Calculated properties

| Crystal | Symmetry | Case | Method | Remark | Result | lab value |
|---|---|---|---|---|---|---|
| CaRhPtGa$_2$ | #129 | - | GGA-PBEsol | without LO-TO splitting | maximum zone-center phonon frequency (no LO-TO splitting) 257 cm⁻¹ | - |
| Nb$_2$RhS$_6$ | #12 | two-dimensional structure, 1 layer thick | rMS-RPBEl | - | D(E) averaged from about 0.2 eV below to about 0.2 eV above E$_F$ 0.246 states/eV per atom | - |
| MgScHfFe | #99 | neutral point defect V$_{\mathrm{Mg}}$, 32-atom supercell, referenced to the pure elements | HSE06 | doubtful: it includes the strain energy of another functional's geometry | formation energy E$_f$ -0.67 eV | - |
| MnCo$_2$Ga$_3$ | #123 | - | GGA-PBEsol | - | elastic stiffness c13 153.6 GPa; elastic stiffness c33 190.7 GPa; elastic stiffness c44 120.1 GPa; maximum local spin moment 2.348 μ_B; Poisson's ratio (Hill) 0.305; longitudinal sound velocity v$_l$ (polycrystalline) 5.616 km s⁻¹ | - |
| ordered Hf$_{0.5}$Ti$_{1.5}$Ga | #26 | - | GGA-PBEsol | without LO-TO splitting | maximum zone-center phonon frequency (no LO-TO splitting) 303 cm⁻¹ | - |
| Y$_2$N | #166 | - | MS0 | - | D(E) averaged from about 0.2 eV below to about 0.2 eV above E$_F$ 0.598 states/eV per atom; average Fermi velocity 3.785 10⁵ m/s | - |
| MoIr$_4$Cu$_3$Al$_4$(100) slab | #5 | 8.1-Å-thick slab | GGA-PBEsol | - | calculated band gap 0.00 eV | - |
| Sc$_{10}$Ge$_4$N$_3$ | #139 | neutral point defect V$_{\mathrm{N}}$ (site 1 of 2), 34-atom supercell, referenced to the pure elements | PET-OMat-S (machine-learned potential) | - | formation energy E$_f$ 4.38 eV | - |
| Cs$_2$LiAgBr$_3$Cl | #99 | - | HSE06 | - | volume 34.8 A^3/atom | - |
| Ti$_5$Ru$_4$Zn(110) slab | #123 | 8.6-Å-thick slab | r²SCAN+rVV10 | doubtful: it includes the strain energy of another functional's geometry | surface energy per unit area 2.83 J m-2 | - |
| Hf$_2$TiCN$_2$ | #164 | neutral point defect V$_{\mathrm{Hf}}$, 24-atom supercell, referenced to the pure elements | optB88-vdW | doubtful: it includes the strain energy of another functional's geometry | formation energy E$_f$ 5.64 eV | - |
| post-perovskite MgGeO3 | Cmcm | In substituting for Ge, 25% In | r²SCAN+D3(BJ) | - | calculated maximum gap around the Fermi energy 2.906 eV; calculated HOMO-LUMO gap 0.000 eV | undoped MgGeO3 (Pbca): optical gap 5.68 eV (polycrystal, 295 K, diffuse reflectance) |
| Ti2TaB6 | P-31m | neutral Ti vacancy, 54-atom cell, from the pure elements | r²SCAN | - | formation energy E$_f$ 3.55 eV | - |
| Hf$_2$TiS$_4$Se$_2$ | #12 | two-dimensional structure, N = 2 layers | r²SCAN+D3(BJ) | - | cleavage energy 0.37 J m-2 | - |
| Ir$_3$Ni | #47 | - | r²SCAN | - | volume 13.4 A^3/atom | - |
| PbZnTe$_2$ | #156 | two-dimensional structure, N = 2 layers | r²SCAN+D3(BJ) | doubtful | electron affinity χ 4.13 eV | - |
| Mg$_2$AuIn | #123 | point defect Ca$_{\mathrm{Mg}}$, 1-in-16 replacement | r²SCAN | - | substitution energy E$_{sub}$ -0.50 eV | - |
| CdGa$_4$O$_7$ | #15 | neutral point defect V$_{\mathrm{Ga}}$ (site 2 of 2), 24-atom supercell, referenced to the pure elements | SCAN+rVV10 | doubtful: it includes the strain energy of another functional's geometry | formation energy E$_f$ 9.78 eV | - |
| ordered Cd$_{0.6}$Hg$_{0.4}$Te | #8 | neutral point defect Cd$_{\mathrm{i}}$, 30-atom supercell, referenced to the pure elements | LDA | doubtful: it includes the strain energy of another functional's geometry | formation energy E$_f$ 0.46 eV | - |
| Ti$_6$Rh$_7$Al$_{16}$ | #225 | - | r²SCAN | - | D(E) averaged from about 0.4 eV below to about 0.4 eV above E$_F$ 0.533 states/eV per atom | - |
| BiSb$_3$Se$_4$Cl$_4$ | #8 | - | LDA | - | harmonic average of the effective mass of holes over crystal directions 0.694 mₑ; ΔE$_{mix}$ vs. P21/m SbSeCl and P21/m BiSeCl -0.246 meV/atom | - |
| ordered Hf$_{0.25}$Zr$_{0.75}$O$_2$ | #21 | - | HSE06 | - | calculated maximum gap around the Fermi energy 5.676 eV; calculated HOMO-LUMO gap 5.676 eV | - |
| Rh$_3$Pd(110) slab | #123 | 3.8-Å-thick slab | HISS | - | D(E) averaged from about 0.2 eV below to about 0.2 eV above E$_F$ 0.748 states/eV per atom | - |
| Rb$_2$CrH$_5$ | #123 | point defect Cd$_{\mathrm{Cr}}$, 1-in-4 replacement | PBEsol+SOC | not the ground state | total magnetic moment per cell 9.999 μ_B; maximum local spin moment 2.898 μ_B; maximum magnitude of the site-projected orbital moment 0.018 μ_B | - |
| Pt5Au4 | I4/mmm | (100) surface, 8.5 Å film | r²SCAN | - | E$_{vac}$ − E$_F$ 5.20 eV | - |
| SrCuInS$_3$(001) slab | #11 | 8.1-Å-thick slab | r²SCAN | - | electron affinity χ 4.12 eV | - |
| Zr$_8$N$_2$O$_3$ | #12 | - | vdW-DF-cx | doubtful: it includes the strain energy of another functional's geometry | ΔH$_f$ -2.03 eV per atom | - |
| Na2TeI6 | R-3 | - | rVV10 | - | ΔH$_f$ -0.99 eV per atom | - |
| Ag$_2$GeS$_3$ | #44 | - | GGA-PBEsol | - | volume 21.6 A^3/atom | Ag2GeS3 (Cmc21): volume 22.06 Å³/atom (diffraction) |
| In3BiTe4 | Pmmn | Pb substituting for In (site 2 of 2), 1 in 12 | rMS-RPBEl | doubtful: it includes the strain energy of another functional's geometry | substitution energy E$_{sub}$ -0.12 eV | - |
| PdAgSn$_4$ | #123 | point defect Pb$_{\mathrm{Sn}}$, 1-in-16 replacement | r²SCAN+SOC | doubtful: it includes the strain energy of another functional's geometry | substitution energy E$_{sub}$ 0.12 eV | - |
| L12 VCo$_3$ | - | - | HSEsol | - | calculated band gap 0.00 eV | - |